Calculated properties

Q: What does optB88-vdW give for layered perovskite Sr2MoO4 [No. 139] (remark: without LO-TO splitting)?
A: The highest-frequency Γ mode without LO–TO splitting is 650 1/cm.

In experiments on Th5Sn3 (P63/mcm), the volume is 30.53 Å³/atom (diffraction).
Q: What does DFT (r2SCAN) give for Th5Sn3 [No. 193]?
A: The average volume per atom is 31.3 A^3/atom.